Calculated properties

[PBEsol] RbCoGaF₆ (space group P3̄1m): cell volume per atom = 16.7 Å3/atom
[DD-RSH-CAM] ZrP2O6F2 (space group P-3m1): calculated direct band gap = 8.634 eV
[rVV10] InSc₃STe₅ (space group Cm): bulk modulus B = 29 GPa
[SCAN] Hf2MnIn (space group P4/mmm): electronic density of states near the Fermi level (within about 0.2 eV) = 0.318 states/eV per atom, Fermi velocity averaged over the Fermi surface = 3.585 10⁵ m/s
[HSE06] Zr6AgAu (space group Pm-3), on the lattice of Ti6AgAu: calculated band-gap energy = 0.00 eV
[EAM (force field)] Ti₂FeCo₉ (space group P4/mmm): bulk modulus B = 159 GPa
[DD-r2SCANH] Zn2SiO4 (space group I-42d), at 2.5 GPa: calculated direct band gap = 6.288 eV; vs measured: Zn2SiO4 (willemite, R-3) at ambient pressure: band gap = 5.4 eV
[r²SCAN] ScZn3AlO6 (space group R3m): a-axis lattice constant = 3.222 angstrom, unit-cell parameter c = 41.21 angstrom, volumetric mass density = 4.895 g cm⁻³, average distance from each atom to its closest neighbor = 1.946 angstrom, smallest first-neighbour distance of aluminum = 1.860 angstrom, maximum first-shell bond length around aluminum = 1.887 angstrom
[vdW-DF-cx] Cl (space group Cmce), at p = 6 GPa: cell volume per atom = 19.7 Å3/atom; vs measured: Cl (Cmce) at ambient pressure: volume = 27.53 Å³/atom (22 K, diffraction)
[HSE06] ZnTiGeO5 (space group C2/c): calculated band-gap energy = 4.56 eV
[r2SCAN+SOC] Sr₂UCdO₆ (space group Fm3̄m): calculated band-gap energy = 1.61 eV
[r2SCAN+rVV10] SiCl₄ (space group I4̄3m), at p = 1 GPa: conduction-band effective mass = 0.74 m_e
[HSE06] Ta₂Ru (space group C2/m), -1.2% [100] uniaxial strain: electronic density of states near the Fermi level (within about 0.2 eV) = 0.503 states/eV per atom, energy relative to the unstrained structure = 1.891 meV atom⁻¹, uniaxial normal stress (compression negative) = -2.900 GPa
[TM] URh₂Si₂ (space group Fmmm): calculated band-gap energy = 0.00 eV
[PBEsol] TiMoNi₄Ag₂ (space group P4̄m2): cell volume per atom = 13.2 Å3/atom
[HSE06] V₅AlC₂ (space group Immm): ΔEf = -0.53 eV per atom